SnGe2SiO8 [Pmmn, orthorhombic] was studied in PBEsol, where its volume per atom equals 9.7 Å³ per atom.
Within PBEsol, orthorhombic copper germanium selenide is found to have a volume per atom of 21.3 Å³ per atom. When Cu2GeSe3 (Cc) is measured, the volume is 21.48 Å³/atom (293 K, diffraction).
ZnSc2O4 [Fd-3m, cubic] was studied in PBE, where its volume per atom equals 12.2 Å³ per atom.
TaMoS2Se2 [Pm, monoclinic] was studied in PBE+D3(BJ), where its volume per atom equals 19.0 Å³ per atom.